{"formula": "trigonal Cd₃HgZn₂Te₆", "sg": "P3m1, trigonal", "xc": "r²SCAN+D3(BJ)", "average volume per atom [Å^3/atom]": 32}
{"formula": "monoclinic Cu₂ZnGeSeSTe₂", "sg": "Cm, monoclinic", "xc": "HSE06", "average volume per atom [Å^3/atom]": 24}
{"formula": "B7AlN4P4", "sg": "P3m1", "xc": "r²SCAN-L", "average volume per atom [Å^3/atom]": 9}
{"formula": "rhombohedral PbLa₂SnO₆", "sg": "R3, rhombohedral", "xc": "r²SCAN", "average volume per atom [Å^3/atom]": 16}
{"formula": "L21 TaCo₂Al", "case": "-2.25% [110] uniaxial strain", "xc": "r²SCAN", "average volume per atom [Å^3/atom]": 13}
{"formula": "tetragonal SrCuTeF", "sg": "P4/nmm, tetragonal", "case": "+2.4% [100] uniaxial strain", "xc": "r²SCAN+SOC", "average volume per atom [Å^3/atom]": 21}
{"formula": "cubic V₆AlZn", "sg": "Pm-3, cubic", "xc": "PBEsol", "average volume per atom [Å^3/atom]": 13}
{"formula": "Hg3SSe2", "sg": "P3m1", "xc": "HSE06", "average volume per atom [Å^3/atom]": 28}
{"formula": "tetragonal Ru₂NiGa", "sg": "P4/mmm, tetragonal", "xc": "PBEsol", "average volume per atom [Å^3/atom]": 13}
{"formula": "trigonal TaNb₂HfC₄", "sg": "P3m1, trigonal", "xc": "r²SCAN", "average volume per atom [Å^3/atom]": 14}
{"formula": "delafossite CuAlO₂", "sg": "R-3m, rhombohedral", "xc": "LDA", "average volume per atom [Å^3/atom]": 10, "experimental value": "volume 10.04 Å³/atom (diffraction)"}
{"formula": "CuPN2", "sg": "I-42d", "xc": "PET-OMat-S+D3(BJ) (machine-learned potential)", "average volume per atom [Å^3/atom]": 9}
{"formula": "ZnGa2Se4", "sg": "P-42m", "xc": "PBEsol", "average volume per atom [Å^3/atom]": 23}
{"formula": "tetragonal Ti₃MoGa₂", "sg": "P4/mmm, tetragonal", "xc": "mBEEF", "average volume per atom [Å^3/atom]": 16}
{"formula": "tetragonal Fe₃Pt₂Pd", "sg": "P4/mmm, tetragonal", "xc": "HSE06", "average volume per atom [Å^3/atom]": 14}
{"formula": "triclinic Rb₂InBiBr₅Cl", "sg": "P1, triclinic", "xc": "r²SCAN", "average volume per atom [Å^3/atom]": 39}
{"formula": "monoclinic Sr₅CaAg₄Zn₂", "sg": "C2/m, monoclinic", "case": "pressure: 8 GPa", "xc": "r²SCAN", "average volume per atom [Å^3/atom]": 24}
{"formula": "orthorhombic BiCuO₄", "sg": "Cmmm, orthorhombic", "case": "(001) plane strained biaxially by -1%", "xc": "HISS", "remark": "doubtful: it relaxed to a cell whose proportions differ from the given one's by over 8%", "average volume per atom [Å^3/atom]": 11}
{"formula": "ZrTiPd", "sg": "P4/mmm", "xc": "HSE06", "average volume per atom [Å^3/atom]": 18}
{"formula": "CsRb2NbSe3Te", "sg": "Cm", "case": "+1% uniaxial strain along [010]", "xc": "HISS", "average volume per atom [Å^3/atom]": 40}
{"formula": "monoclinic Cd₂Zn₂STe₂Se", "sg": "Pm, monoclinic", "xc": "PBEsol", "average volume per atom [Å^3/atom]": 27}
{"formula": "hexagonal TiCuIn", "sg": "P6₃/mmc, hexagonal", "xc": "r²SCAN", "average volume per atom [Å^3/atom]": 17}
{"formula": "orthorhombic TaRuAl", "sg": "Cmcm, orthorhombic", "xc": "PBEsol", "average volume per atom [Å^3/atom]": 16}
{"formula": "orthorhombic LaSbS₂F₂", "sg": "Pmn2₁, orthorhombic", "case": "(001) plane strained biaxially by +0.75%", "xc": "PBEsol", "average volume per atom [Å^3/atom]": 19}
{"formula": "tetragonal TiNbAgAl₅", "sg": "P4/mmm, tetragonal", "xc": "r²SCAN+rVV10", "average volume per atom [Å^3/atom]": 16}
{"formula": "orthorhombic LaAu₂ZnCd", "sg": "F222, orthorhombic", "xc": "MACE-MPA-0 (machine-learned potential)", "average volume per atom [Å^3/atom]": 23}
{"formula": "tetragonal BeCN₂", "sg": "I-4m2, tetragonal", "case": "(001) plane strained biaxially by +4.5%", "xc": "TM", "average volume per atom [Å^3/atom]": 10}
{"formula": "hexagonal FeTe", "sg": "P6₃/mmc, hexagonal", "xc": "r²SCAN", "average volume per atom [Å^3/atom]": 20, "experimental value": "volume 17.67 Å³/atom (diffraction)"}
{"formula": "Zr4AlC2P", "sg": "P-6m2", "xc": "PBEsol", "average volume per atom [Å^3/atom]": 16}
{"formula": "CdZn2S3", "sg": "I-4m2", "case": "+3% biaxial strain in the (001) plane", "xc": "r²SCAN", "average volume per atom [Å^3/atom]": 22}
{"formula": "orthorhombic TiPtSi", "sg": "Pnma, orthorhombic", "xc": "PBEsol", "average volume per atom [Å^3/atom]": 15}
{"formula": "orthorhombic Sn₂GePb₅", "sg": "Cmm2, orthorhombic", "xc": "r²SCAN", "average volume per atom [Å^3/atom]": 38}